Simulation summary

| formula | symmetry | case | method | remark | result | measured |
|---|---|---|---|---|---|---|
| H5La2 | I41/amd, no. 141 | (110)-oriented surface, film thickness 9.7 Å | HSE | doubtful: it includes the strain energy of another functional's geometry | γ_surf 0.83 J/m² | - |
| AlAs7Ga6 | R3, no. 146 | neutral As-site vacancy (V_As) (site 1 of 3), 42-atom supercell | HSE | - | theoretical E_gap (HOMO-LUMO) 0.000 eV | - |
| W3CrB4 | Imm2 | (100) surface, 7.7 Å film | r²SCAN | - | mean nearest-neighbour distance 2.024 Å; slab thickness d between the centres of the outermost atoms 6.139 Å; shortest interatomic distance 1.769 Å | - |
| RhSnY2 | P21/m, no. 11 | - | SevenNet-0 (machine-learned potential) | doubtful: it relaxed to a cell whose proportions differ from the given one's by over 8% | ΔE_f -0.80 eV atom⁻¹ | - |
| S2Se4Sn2Zr | Cm, no. 8 | 2D sheet, thickness 1 layer | HSE12s | doubtful | ionization potential 6.66 eV | - |
| HfN2Ta | P-3m1, no. 164 | (10-10)-oriented surface, film thickness 7.7 Å | HSE | - | theoretical VBM–CBM gap 0.00 eV | - |
| Al8CuMoTa | Cm, no. 8 | neutral Mo-on-Al antisite defect (Mo_Al) (next to 7 Al, 3 Cu and 2 Mo), 33-atom supercell | HSE | - | density of states N(E) averaged over approximately E_F ± 0.4 eV 0.240 states/eV per atom | - |
| IO2 | P21/c, no. 14 | neutral O-site vacancy (V_O) (site 4 of 4), 24-atom supercell | HSE06+D3(BJ) | - | theoretical largest energy gap near the Fermi level 2.433 eV; theoretical E_gap (HOMO-LUMO) 2.433 eV | - |
| Cu2ZnSnS4 (CZTS) | Pmn21, no. 31 | In substituting for Zn (In_Zn), sublattice concentration 1/4 | MACE-MPA-0 (machine-learned potential) | - | substitution energy 0.52 eV | - |
| Hf5PtZn4 | P4/mmm | - | PET-OMat-S (machine-learned potential) | - | polycrystalline shear modulus in the Voigt-Reuss-Hill approximation 39.05 GPa; Young's modulus (Voigt–Reuss–Hill average) 105.9 GPa; elastic constant C11 146.4 GPa; elastic constant C12 113.2 GPa; elastic constant C13 107.9 GPa; elastic constant C33 148.9 GPa | - |
| Al2Ga3N2P3 | I-4m2, no. 119 | (100)-oriented surface, film thickness 7.2 Å | r²SCAN | - | ionization potential 5.00 eV | - |
| Al3Ca3Sn2Zn | P-62m, no. 189 | (10-10)-oriented surface, film thickness 12.6 Å | r²SCAN+SOC | doubtful: it includes the strain energy of another functional's geometry | γ_surf 0.80 J/m² | - |
| Fe3MnTe4 | P-43m, no. 215 | - | r²SCAN | not the ground state | net magnetic moment μ 1.82 μB/atom | - |
| Ag4CuNi4 | C2/m, no. 12 | - | r²SCAN | - | average volume per atom 13.7 A^3/atom | - |
| Zr2Zn3 | P4/mbm | neutral Zr vacancy, 30-atom cell, Zr-rich | WC | doubtful: it includes the strain energy of another functional's geometry | energy of formation 3.88 eV | - |
| AgS4TiY | Imma, no. 74 | - | HSE | - | average volume per atom 22.1 A^3/atom | - |
| Po3Se | Im-3m, no. 229 | - | r²SCAN+SOC | doubtful: it includes the strain energy of another functional's geometry | ΔE_f 0.06 eV atom⁻¹ | - |
| BiSbTe3 | - | 2D sheet | r²SCAN+D3(BJ) | doubtful | electron affinity (EA) 4.34 eV | - |
| CdI2-type hafnium disulfide | - | Pd substituting for Hf (Pd_Hf), sublattice concentration 1/9 | r²SCAN+rVV10 | - | theoretical largest energy gap near the Fermi level 0.934 eV; theoretical E_gap (HOMO-LUMO) 0.934 eV | undoped HfS2 (P-3m1): band gap = 2.06 eV (20 K, transmittance and thermoreflectance) |
| ordered PtSSe0.8Te0.2 | P3m1, no. 156 | neutral S-on-Pt antisite defect (S_Pt) (site 1 of 5), 45-atom supercell | rev-vdW-DF2 | - | density of states N(E) averaged over approximately E_F ± 0.4 eV 0.244 states/eV per atom | - |
| Li3MgPd18W2 | I4mm, no. 107 | - | MACE-MPA-0 (machine-learned potential) | - | average volume per atom 15.2 A^3/atom | - |
| ordered Al0.75Ga0.25P0.5Sb0.5 | Pm, no. 6 | - | SCAN | doubtful: it includes the strain energy of another functional's geometry | ΔE_f -0.35 eV atom⁻¹ | - |
| MgLaAg2 | P63/mmc | - | r²SCAN+rVV10 | - | density of states N(E) averaged over approximately E_F ± 0.4 eV 0.696 states/eV per atom | - |
| Al2Cu9Ga | P4/mmm, no. 123 | Pb substituting for Al (Pb_Al), sublattice concentration 1/8 | optPBE-vdW | doubtful: it includes the strain energy of another functional's geometry | substitution energy 2.17 eV | - |
| Na2NbS4V | P-6m2, no. 187 | Ti substituting for vanadium (Ti_V), sublattice concentration 1/4 | HSE | doubtful: the k-mesh, or the interpolation on it, may be too coarse | theoretical E_gap (HOMO-LUMO) 0.000 eV; cell spin magnetic moment 0.500 μ_B; maximum spin magnetic moment on a single atom 0.428 μ_B | - |
| MgNbCo2 | - | (110) film, about 9 Å thick | optB86b-vdW | - | WF 4.41 eV | - |
| Br2Li4NNa | R-3m, no. 166 | (11-20)-oriented surface, film thickness 3.8 Å | GGA-PBEsol | - | ionization potential 3.14 eV | - |
| S4Sc3 | Cmmm, no. 65 | P substituting for S (P_S) (4-fold site), 25% P doping | WC | - | density of states N(E) averaged over approximately E_F ± 0.4 eV 0.251 states/eV per atom | - |
| Cd3Pb3S4Se2 | Cm, no. 8 | neutral Pb-site vacancy (V_Pb) (site 1 of 3), 36-atom supercell, elemental reference states | LDA | - | energy of formation 2.06 eV | - |
| Cs2InBiI6 | R-3 | (10-10) surface, 10.2 Å film | r²SCAN | - | ionization potential 5.24 eV | - |
| Cd3Zn4O7 | R3m | neutral Zn vacancy (site 3 of 4), 42-atom cell, from the pure elements | GGA-PBEsol | - | energy of formation 5.21 eV | - |
| Ag5Au3PdSn3 | P3m1, no. 156 | Pt substituting for Pd (Pt_Pd), sublattice concentration 1/4 | GGA-PBEsol | - | density of states N(E) averaged over approximately E_F ± 0.4 eV 0.339 states/eV per atom | - |